Simulation summary

Task: estimate the r2SCAN result for zinc-blende gallium mononitride (space group F-43m, #216) (under biaxial strain of +2% in the (001) plane) (remark: without LO-TO splitting).
Answer: highest zone-center phonon frequency 535 cm⁻¹
Experiment gives unstrained GaN (F-43m) a highest zone-centre phonon of 552 cm⁻¹.

Q: What does PBEsol give for Ba2SrO3 (space group P-3m1, #164) (remark: without LO-TO splitting)?
A: The highest zone-center phonon frequency is 413 cm⁻¹.

Task: estimate the Stillinger-Weber (force field) result for ZnTe (zinc telluride) (space group P63mc, #186) (remark: without LO-TO splitting).
Answer: highest zone-center phonon frequency 280 cm⁻¹
In experiments on ZnTe (zinc blende, F-43m), the highest zone-centre phonon is 177 cm⁻¹ (single crystal, 300 K, off-resonance Raman).

Task: estimate the PBE+D3(BJ) result for Zn4S3Se (space group P3m1, #156) (remark: without LO-TO splitting).
Answer: highest zone-center phonon frequency 361 cm⁻¹

Task: estimate the SevenNet-0+D3(BJ) (machine-learned potential) result for tetradymite-type Sb2SeTe2 (ε_[11-20] = +2.25%, uniaxial) (remark: without LO-TO splitting).
Answer: highest zone-center phonon frequency 174 cm⁻¹
Experimentally, unstrained Sb2SeTe2 (rhombohedral tetradymite-type, R-3m) has a highest zone-centre phonon of 168 cm⁻¹ (300 K, polarised micro-Raman).

Q: What does PBE+D3(BJ) give for MoReS2Se2 (space group P-6m2, #187) (remark: without LO-TO splitting)?
A: The highest zone-center phonon frequency is 448 cm⁻¹.

Task: estimate the LDA+U result for MgZnO2 (space group P4/mmm, #123) (under biaxial strain of +3% in the (001) plane) (remark: without LO-TO splitting).
Answer: highest zone-center phonon frequency 559 cm⁻¹

Task: estimate the PBEsol result for Co3IrSi4 (space group R3, #146) (remark: without LO-TO splitting).
Answer: highest zone-center phonon frequency 433 cm⁻¹